* Mn3MoO6 [R-3m]: r²SCAN+U density 3.75 g/cm³, energy above competing phases 259 meV/atom
* Ti2Br [P-3m1]: rev-vdW-DF2 density 4.92 g/cm³, energy above competing phases 156 meV/atom, states at Fermi level 1.08 per eV per atom
* NiTcF6 [P21/c]: r²SCAN+U lead of parallel spins with both orders on one structure -21.4 meV per magnetic atom, change of the lead of parallel spins for each 1% more volume 1.92 meV per magnetic atom, size of the moments with parallel spins over that in the opposed order 1.02, excess volume of parallel spins over the opposed order 1.71 %, size of the change in the lead of parallel spins for 1% more volume 1.92 meV per magnetic atom, size of the change of volume that would bring the two orders level 9.9 %
* ErCl3 [C2/m]: HSE06 (remark: 4f levels left out) calculated band gap 6.33 eV
* Pb5S4I2 [R-3m]: rev-vdW-DF2 formation energy -0.60 eV per atom
* C6H8O4Se2 [P-1]: r²SCAN+rVV10 volume 11.2 Å³ per atom
* MnNi2Pd [P4/mmm]: r2SCAN calculated band gap 0.00 eV
* Pd3Te4 [R-3m]: r²SCAN+rVV10 volume 23.4 Å³ per atom
* Hf3Ir2PdAl3 [P-62m]: PBE magnetic moment 0.00 μB per atom
* CaRhBe [Pnma]: PBE formation energy -0.32 eV per atom
* CsAsS2 [P21/c]: HSE06 calculated band gap 3.28 eV
* NaCuFe2Se3S [Cm]: r2SCAN formation energy -0.60 eV per atom
* NaAg(CN)2 [C2/c]: r2SCAN formation energy -0.01 eV per atom
* YAg2BiSe4 [C2/m]: r²SCAN+rVV10 magnetic moment 0.00 μB per atom
* AlCr(BO3)2 [R-3]: r²SCAN+U (remark: the magnetic order is undecided) largest atomic moment 2.49 μB, magnetisation 0.42 T, lead of parallel spins over the best other order 0.0 meV per magnetic atom
* rock-salt BaO [Fm-3m]: PBE density 5.88 g/cm³, energy above competing phases -1107 meV/atom, cohesive energy 5.02 eV/atom; vs expt.: density 5.992 g/cm³ (cubic, single crystal, 298 K), cohesive energy 235 kcal/mol (six-coordinate structure)
* BaSrFe2O6 [P4/mmm]: r2SCAN density 6.13 g/cm³, energy above competing phases 36 meV/atom, cohesive energy 5.26 eV/atom, states at Fermi level 0.13 per eV per atom
* MnSbF7 [C2/m]: r²SCAN+rVV10 calculated least direct gap 1.60 eV
* NiI2Br2 [C2/m]: r²SCAN+rVV10 volume 28.5 Å³ per atom
* La2CoCrO6 [R-3]: r2SCAN volume 11.4 Å³ per atom
* ZrCo2Si5 [Cmmm]: PBE shear modulus 91 GPa, Young's modulus 228 GPa
* YFe2B2 [I4/mmm]: PBE shear modulus 84.7 GPa, Young's modulus 207 GPa
* Ba3Ge15Si8 [P42/mmc]: r2SCAN volume 23.5 Å³ per atom
* LaCuPdO4 [C2/c]: PBE volume 12.8 Å³ per atom
* vacancy-ordered double perovskite rubidium hexachloroplatinate: HSEsol calculated least direct gap 3.34 eV, calculated band gap with spin-orbit coupling 3.21 eV, density 3.94 g/cm³, energy above competing phases -174 meV/atom; vs expt.: density 3.94 g/cm³ (290.65 K)
* U3Co9Ge2B4 [P6/mmm]: r2SCAN largest atomic moment 2.26 μB, magnetisation 0.36 T, size of the spin polarisation at Fermi level 38 %, lead of parallel spins over the best other order 4 meV per magnetic atom
* KSc2InS4 [P2/m]: HSEsol calculated band gap 1.30 eV
* CsCuF6 [R-3m]: r2SCAN density 3.81 g/cm³, cohesive energy 2.87 eV/atom
* Cu2CdSnTe4 [I-4]: r²SCAN+rVV10 magnetic moment 0.00 μB per atom
* TbSF [P4/nmm]: r2SCAN (remark: 4f moments left out) magnetic moment 0.00 μB per atom
* Cs2CuSb [Cmcm], temperature: 300, doping: 20: scattering in proportion to the density of states in r²SCAN with spin-orbit coupling Seebeck coefficient with 10²⁰ electrons per cm³ at 300 K, with scattering in proportion to the density of states -127 μV/K, Seebeck coefficient with 10²⁰ holes per cm³ at 300 K, with scattering in proportion to the density of states 159 μV/K
* PaAs2 [P4/nmm]: PBEsol volume 21.1 Å³ per atom; vs expt.: volume 21.33 Å³/atom (diffraction)